Computed values

| Crystal | Symmetry | System | lab value | Theory | Result |
|---|---|---|---|---|---|
| Ba2O5Sr3 | Immm | - | - | r2SCAN | computed electronic band gap 2.7 eV |
| F6PtSTi | C222_1 | - | - | r2SCAN+U+rVV10 | cell volume per atom 14 Å3/atom |
| dibismuth triselenide | Fddd | - | Bi2Se3 (R-3m): volume 28.38 Å³/atom (diffraction) | r2SCAN+D4 | cell volume per atom 31 Å3/atom |
| YCu5S4 | C2/c | - | - | r2SCAN+rVV10 | cell volume per atom 17 Å3/atom |
| AuRuTa2 | P4/nmm | - | - | r2SCAN | E_form -0.2 eV per atom |
| PbPd9 | P4/mmm | double counting: fixed, bands: pbesol, kelvin: 600 | - | PBEsol+DMFT at 600 K with a fixed double counting | magnetic-ion character at the poorer band edge in DMFT, set to 0 if gapless or if a wide band determines the gap 0.00 % |
| Ba11Ir3O18(O2)2 | C2221 | - | - | HSE06 | computed lowest direct bandgap 2.13 eV |
| Cl4Rb2S(312) | I4/mmm | - | - | r2SCAN+rVV10 | surface formation energy 0.2 J m⁻² |
| manganous ferrite | R-3 | - | - | r2SCAN | shear modulus μ 22 GPa; elastic modulus (E) 63 GPa |
| Ca3GeS2 | Cmcm | - | - | r2SCAN | E_form -1.9 eV per atom |
| CaMnP2Zn | P2/m | - | - | r2SCAN | computed electronic band gap 1.0 eV |
| Co2Si2Th | I4/mmm | - | - | r2SCAN | ρ 8.62 g/cm3; energy relative to competing phases -103 meV/atom; atomisation energy per atom 5.69 eV per atom; DOS at E_F 0.52 per eV per atom |
| CoO2Rb | C2/c | - | - | r2SCAN+U | total magnetic moment per atom 0.2 μ_B/atom |
| As4BaGa2La2 | R-3m | - | - | r2SCAN | ρ 5.58 g/cm3; energy relative to competing phases 128 meV/atom; atomisation energy per atom 4.14 eV per atom; DOS at E_F 0.02 per eV per atom |
| Co3NNb4V | R-3m | - | - | PBEsol | incompressibility 247 GPa |
| Fe7IrO12 | R3 | - | - | r2SCAN | magnetic anisotropy field μ₀H_K calculated self-consistently with r²SCAN 19.7 T; magnetic hardness parameter κ (self-consistent r2SCAN) 5.89; self-consistent r2SCAN energy-product limit 16 kJ/m³; magnetic polarization (J = μ_0M) from r2SCAN 0.28 T |
| In2O5Si | P2_1/c | - | - | r2SCAN | cell volume per atom 12 Å3/atom |
| AuCuSe | Pbcm | - | - | r2SCAN+rVV10 | computed lowest direct bandgap 0.90 eV |
| Fe2Re4O16(O2)·12H2O | P-1 | - | - | r2SCAN+rVV10 | largest local moment 3.78 μB; net magnetization 0.00 T; ferromagnetic stabilization energy relative to the lowest competing magnetic order -45 meV per magnetic atom |
| magnesium tin nitride | R-3m | - | - | r2SCAN | E_form -0.4 eV per atom |
| calcium monoselenide | P6_3/mmc | - | CaSe (Fm-3m): bulk modulus 52 GPa (298 K, isothermal) | r2SCAN | incompressibility 51 GPa |
| B19 IrW | - | - | - | r2SCAN | shear modulus μ 197 GPa; elastic modulus (E) 499 GPa |
| Al6Ge | R-3m | - | - | r2SCAN | E_form 0.1 eV per atom |
| BaCaGe2O6 | P-1 | treated as non-magnetic | - | r2SCAN | computed lowest direct bandgap 3.93 eV |